DFT results

PBE0 predicts that Fe3Al2Si3O12 in Ia-3d has an a-axis length of 11.526 angstrom. Experimentally, it has a = 11.528 Å (almandine, synthetic end member).
rev-vdW-DF2 predicts that orthorhombic YTiO3 (remark: without LO-TO splitting) has a maximum zone-center phonon frequency (no LO-TO splitting) of 532 cm-1. Measurements on YTiO3 (Pnma) find a highest zone-centre phonon of 650 cm⁻¹ (single crystal, 80 K, polarized Raman scattering).
SCAN gives AgBiP2S6 in P-1 a V/N of 22.8 Å^3/atom. In experiments on it, the volume is 21.67 Å³/atom (293 K, diffraction).
r²SCAN with independent particles and G0W0's gap predicts that rutile ZnF2 in P42/mnm (on the r2SCAN structure) has an optical permittivity ε_opt of 2.13.
LAK gives monticellite (calcium magnesium orthosilicate) in Pnma an a-axis length of 11.111 angstrom, a cell length b of 6.378 angstrom and a cell parameter along the c axis of 4.819 angstrom. Experiment gives it a = 11.105, b = 6.381, c = 4.821 Å (diffraction, on the paper's own axes).
BLYP predicts that perovskite potassium zinc fluoride in Pm-3m has an elastic constant C33 of 108 GPa, an elastic constant C44 of 31.2 GPa and an elastic constant C66 of 31.2 GPa. Experimentally, KZnF3 (Pm-3m) has a C44 of 38.1 GPa.
HSE06+D3 gives bismuth zinc oxyborate in Pba2 an isotropic shear modulus of 51.9 GPa, an E_iso of 135 GPa, a ν (polycrystalline) of 0.298, an elastic constant C11 of 182 GPa, an elastic constant C12 of 72.4 GPa and an elastic constant C13 of 77.5 GPa.
DFT-PBEsol predicts that orthorhombic strontium hydride has a calculated minimum direct band gap of 3.65 eV.
revPBE+D3 predicts that rhombohedral KIO3 in R3m has a V/N of 18.1 Å^3/atom. Experimentally, KIO3 (P1) has a volume of 17.78 Å³/atom (diffraction).
r²SCAN+D4 predicts that potassium magnesium carbonate in R-3m has a bulk modulus of 67 GPa. Measurements on K2Mg(CO3)2 (R-3m) find a bulk modulus of 57 GPa (single crystal, synchrotron single-crystal XRD in a diamond-anvil cell).
DFT-PBE gives EuGe2-type strontium digermanide a heat of formation of -0.50 eV atom⁻¹.
rev-vdW-DF2 predicts that cubic scandium oxide in Ia-3 has a bulk modulus of 174 GPa. Experimentally, it has a bulk modulus of 154 GPa.
DFT-PBEsol gives Ca5(BO3)3F in Cm a V/N of 12.4 Å^3/atom. Measurements on it find a volume of 12.59 Å³/atom (diffraction).
HSEsol gives SrAuSi3 in I4mm an a-axis length of 4.373 angstrom and a cell parameter along the c axis of 9.895 angstrom. Experiment gives it a = 4.409, c = 9.947 Å.
SCAN gives Ti2AlC MAX phase in P63/mmc (remark: without LO-TO splitting) a maximum zone-center phonon frequency (no LO-TO splitting) of 662 cm-1.
hybrid DFT (HSE06) gives Pd(IO3)2 in Pbca a V/N of 16.4 Å^3/atom. Experimentally, it has a volume of 14.76 Å³/atom (293 K, diffraction).